First-principles data

Formula & Space group & System & Theory & Remark & Result & observed \\
\hline
Li$_3$NbTe$_2$S$_2$ & Cmm2, No. 35 & - & GGA-PBEsol & - & theoretical density 2.933 g/cm3; nearest-neighbor distance averaged over all atoms 2.426 Å; unit-cell parameter a 8.414 Å; lattice parameter b 9.293 Å; unit-cell parameter c 6.272 Å; average distance between S and its 4 nearest neighbours 2.414 Å & - \\
zirconia & - & (100)-oriented slab, ~9 Å thick, outermost Zr replaced by Hf & HSE03 & - & ionisation energy 5.9 eV & - \\
L12 Fe$_3$Ga & Pm-3m, No. 221 & (111) surface, slab thickness = 6.3 Å & PET-OMat-S (machine-learned potential) & - & surface energy γ 1.8 J/m^2 & - \\
diamond cubic silicon & - & (111) surface, H-terminated 15.7 Å slab & DFT-LDA & - & electron affinity χ 4.0 eV & - \\
Mg3ICl5 & P31m & - & HSE06@PBE & - & calculated band-gap energy 5.9 eV & - \\
cubic K$_2$Sn$_2$O$_3$ & - & In replacing Sn (InSn), 1 in every 8 substituted & GGA-PBEsol & - & substitution energy E$_{sub}$ 1.0 eV & - \\
chalcopyrite copper indium diselenide & - & (110) surface, slab thickness = 4.1 Å & DFT-LDA & - & electron affinity χ 4.4 eV & CuInSe2 (chalcopyrite, I-42d): electron affinity = 4.6 eV (p-type) \\
GaAlN$_2$ & - & (100)-oriented slab, thickness ≈ 10 Å, indexed as {11-20} in the underlying hexagonal cell & TPSS & - & ionisation energy 5.8 eV & - \\
W$_2$Si$_3$Ge & Amm2, No. 38 & (010) surface, slab thickness = 9.1 Å & DFT-LDA & - & work function Φ 4.7 eV & - \\
MgZn$_5$O$_6$ & P31m, No. 157 & (10-10) surface, slab thickness = 4.9 Å & MACE-MPA-0+D3(BJ) (machine-learned potential) & - & surface energy γ 1.3 J/m^2 & - \\
CuPt-ordered Ga$_2$AsSb & R3m, No. 160 & (11-20) surface, slab thickness = 4.2 Å & GGA-PBE & - & electron affinity χ 3.5 eV & - \\
α-MgPd$_3$ & - & Cd replacing Pd (CdPd) (site 1 of 3), doped with 16.7% cadmium & r²SCAN & doubtful & volumetric strain based on volume per atom 3.879 % & - \\
InAl$_2$AsSb$_2$ & P3m1, No. 156 & (11-20) surface, slab thickness = 4.4 Å & WC & - & ionisation energy 5.2 eV & - \\
Rh$_2$CdPb$_3$ & Fmm2, No. 42 & (110) surface, slab thickness = 10.0 Å & GGA-PBE & - & work function Φ 4.0 eV & - \\
Mo$_2$SSe$_3$ & P3m1, No. 156 & neutral S antisite on the Mo site (SMo) (next to 3 S and 3 Se), -1% biaxial (0001) strain, 24-atom supercell, elemental reference states & DFT-LDA & doubtful: it includes the strain energy of another functional's geometry & formation energy 5.6 eV & - \\
Ti$_2$Al$_2$CN & Imm2, No. 44 & (010) surface, slab thickness = 6.2 Å & GGA-PBE & - & work function Φ 3.8 eV & - \\
AlPO4 & I-4 & - & GGA-PBEsol & - & average volume per atom 16 Å³/atom & AlPO4 (P3221): volume = 12.88 Å³/atom (298 K, diffraction) \\
zircon (ZrSiO$_4$) & - & (110) surface, slab thickness = 4.7 Å & GGA-PBEsol & - & ionisation energy 7.8 eV & - \\
zirconium monogermanide & P6$_3$/mmc, No. 194 & - & DFT-LDA & - & D(E) averaged from about 0.2 eV below to about 0.2 eV above E$_F$ 0.344 states/eV per atom; Fermi velocity averaged over the Fermi surface 4.457 10⁵ m/s & - \\
ZnSn2O5 & Cmcm & (001) surface, 10.4 Å film & PBE+D3 & - & calculated lowest direct bandgap 0.701 eV & - \\
AlN & - & (001) film, about 10 Å thick, with Sc for the outermost Al & r2SCAN+rVV10 & - & electron affinity χ 1.8 eV & - \\
Co2PtNi3Si6 & Pm & Pd substituting for Ni (site 1 of 3), 8.33% Pd & GGA-PBE & - & unit-cell parameter a 5.685 Å; lattice parameter b 3.301 Å; unit-cell parameter c 7.838 Å; average distance from the dopant site to its 11 nearest neighbors 2.672 Å; volumetric strain based on volume per atom 0.974 % & - \\
LaTiAl$_4$ & P6/mmm, No. 191 & (11-20) surface, slab thickness = 8.9 Å & GGA-PBE & - & D(E) averaged from about 0.2 eV below to about 0.2 eV above E$_F$ 0.632 states/eV per atom & - \\
Cd6TeSSe4 & Cm & - & GLLB-SC & - & calculated band-gap energy 1.2 eV & - \\